First-principles data

Crystal; Symmetry; System; Functional; Remark; Volume [Å³/atom]; experiment
diamond cubic Si; -; -; GGA-PBEsol; -; 20; volume 20.02 Å³/atom (diffraction)
NaTl-type LiZn; Fd-3m; -; GGA-PBEsol; -; 14; volume 15.14 Å³/atom (diffraction)
SnWO5; Amm2; -; LDA; -; 14; -
Mn2Ta2O7; Fd-3m; biaxially strained by +0.8% in the (001) plane; SevenNet-l3i5 (machine-learned potential); not the ground state; 13; -
Hf3Si3N8; Pm; -; GGA-PBEsol; -; 13; -
V2CN; R-3m; -; GGA-PBEsol; -; 9; -
TiPtSi4; R-3m; -; GGA-PBE; -; 16; -
CsBiF4; R-3m; -; r²SCAN; -; 20; -
MnFePtPd; Pmmm; -; GGA-PBEsol; not the ground state; 14; -
LiCu2VF7; C2/c; -; PBE+U; -; 13; -
TaW; Cmmm; -; r²SCAN; -; 17; -
ordered Ge0.25Si0.75; P-4m2; biaxially strained by +1.2% in the (100) plane; GGA-PBE; -; 22; -